DFT results

[VASP (PBEsol)] 4H-SiC, doped with 10^18.8 cm⁻³ Al, grown at 1725 °C with anion share 0.9 and 10^−1 bar of hydrogen (remark: hydrogen from H2 or its compound with the anion, whichever gives it the lower chemical potential): log10 of the p-type carrier density in 1/cm³ = 18.08, base-10 logarithm of the compensating charge per cubic centimeter = 13.56, thermodynamic supersaturation = -0.989 eV
[r2SCAN+D4] Cu2ICl (space group P4/nmm): E_f = -0.33 eV atom⁻¹
[HSE] ZrNF (space group No. 62): calculated band gap = 4.65 eV
[r²SCAN] MgO: MgO with 1 B and 2 H added, and 1 Mg removed, in charge state +1, structure 260bcf: energy relative to the starting structure = -3.69 eV
[r²SCAN] Cu5BaS4 (space group No. 119): D_calc = 5.60 g/cm3, decomposition energy (negative if stable) = 34 meV per atom, E_coh per atom = 4.00 eV atom⁻¹, density of states at the Fermi level = 0.36 per eV per atom
[r2SCAN+D4] Cd3(OH)6·2H2O (space group No. 12): D_calc = 4.17 g/cm3
[r2SCAN+rVV10] SnAlCuSe4 (space group No. 82): D_calc = 5.07 g/cm3, decomposition energy (negative if stable) = 11 meV per atom, E_coh per atom = 3.76 eV atom⁻¹
[GGA-PBEsol] NaSiBO4 (space group No. 82): net magnetic moment μ = 0.00 μB/atom
[r²SCAN] P in +2% strained Ge(001) in the presence of Br (Δμ = −0.03 eV): surface formation energy = 0.248 J m⁻², critical Δμ for surface clearing = -0.872 eV, mean surface stress = -0.0694 N/m, distance to the nearest phase transition = 0.80 eV, E_segr = -0.473 eV
[r²SCAN] PtP2 (010) (space group No. 58): vacuum work function = 5.25 eV
[r²SCAN] YTiNbO6 (space group Cm): D_calc = 4.65 g/cm3, decomposition energy (negative if stable) = 31 meV per atom, E_coh per atom = 6.97 eV atom⁻¹
[r2SCAN+rVV10] TiNa2Cl6 (space group No. 162): hole effective mass in the heaviest direction = 8.79 m₀, energy separation between the highest and second-highest valence bands at the VBM k-point = 0.21 eV, minimum interband spacing to the next-higher band over near-edge electron states = 0.02 eV, closest approach in energy of the top valence band to the next lower band around the VBM = 0.02 eV
[r²SCAN] SrSiF6 (space group No. 166): D_calc = 4.10 g/cm3, decomposition energy (negative if stable) = -106 meV per atom, E_coh per atom = 5.28 eV atom⁻¹
[HSE (32% exact exchange)] Al38Ga8In2N48:Ge at a strain of +0.6%: energy relative to the unstrained binaries = 28 meV per cation
[r²SCAN] GdCs5O4 (space group No. 2) (remark: the magnetic order is undecided): net magnetic moment μ = 0.70 μB/atom
[DD-r2SCANH with spin-orbit coupling] ordered Hg0.5Cd0.5O (space group No. 166): calculated band gap = 2.52 eV
[r2SCAN+rVV10] HfWAs4 (space group Cm), (010) surface: vacuum work function = 4.65 eV
[r2SCAN+rVV10] PtTc3 (space group No. 221): volume per atom = 14.2 A^3/atom
[r²SCAN] LaPd5 (space group P6/mmm): volume per atom = 18.4 A^3/atom [expt.: volume 17.97 Å³/atom (diffraction)]
[r²SCAN] (001) surface of Ge-containing Si at a relative H chemical potential of −0.08 eV: surface formation energy = 0.357 J m⁻², critical Δμ for surface clearing = -1.06 eV, distance to the nearest phase transition = 0.084 eV, E_segr = -0.0171 eV
[r²SCAN] CuYTe2 (space group No. 156): E_f = -1.06 eV atom⁻¹
[r²SCAN] Pd2Ni3Sb6 (space group No. 164): net magnetic moment μ = 0.00 μB/atom
[r²SCAN] LiAuI4O12 (space group No. 2): decomposition energy (negative if stable) = 16 meV per atom
[DD-RSH-CAM with spin-orbit coupling] PbCdB2O6 (space group No. 148): calculated band gap = 4.49 eV
[r²SCAN] Cs2SiF6 (space group No. 225): E_f = -3.43 eV atom⁻¹ [expt.: formation enthalpy -2801 kJ/mol (298 K)]
[VASP (PBEsol with hybrid band edges)] AlN, doped with 10^16.2 cm⁻³ Mg and 10^19 cm⁻³ In, grown at 1100 °C with anion share 1: acceptor ionization energy EA = 1.22 eV
[r²SCAN] Ni4BaGe (space group No. 65): net magnetic moment μ = 0.00 μB/atom
[r2SCAN+rVV10] Cs2PbB6O12 (space group R-3c): volume per atom = 13.5 A^3/atom
[GGA-PBE] Lu3CaO2N2 (space group No. 166): volume per atom = 13.5 A^3/atom
[HSE] ZnYCsSe3 (space group No. 63): calculated Eg^dir = 3.12 eV [expt.: band gap 2.41 eV (orthorhombic, single crystal, (010) face)]
[r²SCAN] Cr2CuO7 (space group No. 15): D_calc = 3.01 g/cm3, decomposition energy (negative if stable) = -3 meV per atom, E_coh per atom = 4.61 eV atom⁻¹
[r2SCAN solubility by mass action in a pair-diffusion simulation] P-doped Si (35 nm, 2.35×10²⁰ cm⁻³) on B-doped Si (7×10¹⁷ cm⁻³) annealed for 0.001 s at 1220 °C: active surface dopant concentration Ns = 21.9 10¹⁹ cm⁻³